DFT results

At the r²SCAN level, Sc3NiZn2 (P-3m1) (at 9 GPa) shows a unit cell dimension a of 4.496 angstrom, a c of 5.526 angstrom, a theoretical density of 5.568 g/cm^3, an average nearest-neighbor distance of 2.734 angstrom, a distance from zinc to the closest atom in its first coordination shell of 2.735 angstrom and a longest Zn bond length in the first coordination shell of 3.217 angstrom. At the PBEsol level, Cd1 Hg2 Se2 Te3 Zn2 (No. 1) (ordered, space group Cm, 54% unlike pairs) shows a unit cell dimension a of 4.366 angstrom, a cell parameter along the b axis of 7.539 angstrom, a c of 9.751 angstrom, a theoretical density of 6.723 g/cm^3 and an average nearest-neighbor distance of 2.579 angstrom. At the HSE06 level, CsPbBr3 (Cmcm) (-2% uniaxial strain along [100]) shows a unit cell dimension a of 4.443 angstrom, a cell parameter along the b axis of 15.52 angstrom, a c of 11.48 angstrom, a theoretical density of 4.866 g/cm^3, an average nearest-neighbor distance of 3.159 angstrom and a distance from lead to the closest atom in its first coordination shell of 3.019 angstrom. In the lab, unstrained CsPbBr3 (orthorhombic, Pnma) shows a density of 4.87 g/cm³ (300 K). At the r²SCAN level, Ag1 Ca2 Cu1 La2 Pd2 (No. 8) (pressure: 1 GPa) shows a unit cell dimension a of 8.024 angstrom, a cell parameter along the b axis of 8.875 angstrom, a c of 5.934 angstrom, a theoretical density of 6.198 g/cm^3, an average nearest-neighbor distance of 2.898 angstrom and a distance from calcium to the closest atom in its first coordination shell of 3.046 angstrom. At the PBEsol level, Ga6 Mn1 Ni5 (No. 71) (under biaxial strain of -2% in the (001) plane) (remark: not the ground state) shows a unit cell dimension a of 3.920 angstrom, a cell parameter along the b axis of 5.815 angstrom, a c of 12.33 angstrom, a theoretical density of 9.056 g/cm^3, an average nearest-neighbor distance of 2.438 angstrom and a distance from gallium to the closest atom in its first coordination shell of 2.422 angstrom. At the r2SCAN+D3(BJ) level, C6H7N3O3 (No. 14) shows a unit cell dimension a of 9.040 angstrom, a cell parameter along the b axis of 11.20 angstrom, a c of 6.641 angstrom, a theoretical density of 1.674 g/cm^3, an average nearest-neighbor distance of 1.131 angstrom and a β (conventional cell) of 93.75 °. At the r²SCAN level, Co1 Hf4 Zr1 (No. 123) (under uniaxial strain of +1.2% in the [001] direction) shows a unit cell dimension a of 3.159 angstrom, a c of 12.10 angstrom, a theoretical density of 11.88 g/cm^3, an average nearest-neighbor distance of 2.919 angstrom, a distance from zirconium to the closest atom in its first coordination shell of 3.159 angstrom and a longest Zr bond length in the first coordination shell of 3.244 angstrom. According to r²SCAN, Si4CSn3 (Cm) has a unit cell dimension a of 12.85 angstrom, a cell parameter along the b axis of 3.939 angstrom, a c of 6.970 angstrom, a theoretical density of 4.579 g/cm^3, an average nearest-neighbor distance of 2.248 angstrom and a β (conventional cell) of 98.91 °. At the PBEsol level, Co4 Ir2 Mo1 Ta1 (No. 65) shows a unit cell dimension a of 7.280 angstrom, a cell parameter along the b axis of 7.400 angstrom, a c of 3.694 angstrom, a theoretical density of 14.97 g/cm^3 and an average nearest-neighbor distance of 2.573 angstrom. At the r²SCAN level, Au1 Co1 In6 Ni1 Pd1 (No. 6) (under biaxial strain of +1.5% in the (001) plane) shows a unit cell dimension a of 5.578 angstrom, a cell parameter along the b axis of 4.570 angstrom, a c of 7.704 angstrom, a theoretical density of 9.385 g/cm^3, an average nearest-neighbor distance of 2.718 angstrom and a distance from indium to the closest atom in its first coordination shell of 2.691 angstrom. According to PBEsol, CrFeIr2 (Pmmm) (+3% biaxial strain in the (001) plane) (remark: doubtful) has a unit cell dimension a of 2.729 angstrom, a cell parameter along the b axis of 3.716 angstrom, a c of 5.248 angstrom, a theoretical density of 15.36 g/cm^3, an average nearest-neighbor distance of 2.624 angstrom and a distance from chromium to the closest atom in its first coordination shell of 2.624 angstrom. At the HSE06+D3 level, C6H12N3OP (R3m) shows a unit cell dimension a of 9.262 angstrom, a c of 7.296 angstrom, a theoretical density of 1.591 g/cm^3 and an average nearest-neighbor distance of 1.174 angstrom. In experiments on it, a = 9.28, c = 7.301 Å (diffraction).